Simulation summary

Task: estimate the r²SCAN+D3(BJ)-ATM result for trigonal Te [P3121] (+0.8% biaxial strain in the (0001) plane).
Answer: strain energy per atom 0.302 meV atom⁻¹ and ⟨σ∥⟩ (tension positive) 0.173 GPa

Task: estimate the PBEsol result for NiRu [P4/mmm].
Answer: basal-plane resistivity scaling figure of merit (ρ0λ) 4.307 10⁻¹⁶ Ω m² and bulk resistivity × MFP, c direction 4.419 10⁻¹⁶ Ω m²

Task: estimate the PBEsol result for LiBiO3 [R-3c] (on the lattice of LiNbO3) (remark: without LO-TO splitting).
Answer: maximum zone-center phonon frequency (no LO-TO splitting) 746 cm^-1

Task: estimate the PBEsol result for InGaN2 [Cm].
Answer: calculated energy gap 0.4 eV
As measured, In0.5Ga0.5N (alloy, wurtzite, P63mc) has a band gap of 1.75 eV (film, 295 K, optical absorption).

Q: What does SevenNet-0 (machine-learned potential) give for PtPd₂NiSi₄ [Pm]?
A: The bulk modulus K is 145 GPa.

Q: What does GFN1-xTB (tight binding) give for Co₂NiSi₆ [P-3m1] (biaxially strained by -1.2% in the (0001) plane)?
A: The strain energy per atom is 3.099 meV atom⁻¹ and the ⟨σ∥⟩ (tension positive) is -3.008 GPa.

Task: estimate the PBEsol result for Al₃PAs₂ [Imm2] (uniaxial strain ε = -1.5% along [010]).
Answer: directionally averaged hole effective mass (harmonic mean) 0.275 m0, strain energy per atom 1.801 meV atom⁻¹ and σ_uniaxial (tensile > 0) -1.715 GPa

Task: estimate the PET-OMat-S (machine-learned potential) result for HfSi₅C₃Ge₃ [Pm].
Answer: formation energy per atom 0.2 eV per atom

Q: What does MACE-MPA-0 (machine-learned potential) give for ordered Ga₀.₈Al₀.₂Sb [I-4]?
A: The single-crystal elastic constant C44 is 35.65 GPa, the Poisson's ratio from the Hill-averaged bulk and shear moduli is 0.282, the hardness (Vickers, empirical estimate) is 3.862 GPa, the longitudinal wave speed cL in a polycrystal is 4.066 km s⁻¹, the isotropic aggregate VS is 2.241 km s⁻¹ and the Debye temperature derived from elastic moduli is 239.8 K.

Task: estimate the PBE result for Ta2W3 [C2/m] (remark: without LO-TO splitting).
Answer: maximum zone-center phonon frequency (no LO-TO splitting) 195 cm^-1

Task: estimate the BLYP result for SnHfSi₂O₈ [Imm2].
Answer: directionally averaged hole effective mass (harmonic mean) 1.647 m0

Q: What does PBE+D3 give for sodium hydride [Fm-3m]?
A: The V/N is 13 Å³ per atom.
When it is measured, the volume is 14.53 Å³/atom (diffraction).

Task: estimate the PBEsol result for K₄CdAs₂ [R-3m].
Answer: single-crystal elastic constant C33 38.47 GPa, single-crystal elastic constant C44 4.94 GPa, Poisson's ratio from the Hill-averaged bulk and shear moduli 0.289, longitudinal wave speed cL in a polycrystal 3.158 km s⁻¹, isotropic aggregate VS 1.719 km s⁻¹ and Debye temperature derived from elastic moduli 170.5 K

Task: estimate the PET-OMAD-S (machine-learned potential) result for Cu₆Al₅ [C2/c] (biaxially strained by +1% in the (001) plane).
Answer: V/N 14 Å³ per atom

Task: estimate the MACE-MPA-0+D3(BJ) (machine-learned potential) result for Cu2GaAlO4 [P2/m] (at 5 GPa).
Answer: V/N 10 Å³ per atom

Task: estimate the PBEsol result for Sr₂HfZrO₆ [P4/mmm] (with the lattice vectors of Ca₂HfZrO₆).
Answer: calculated direct gap Eg,dir 3.707 eV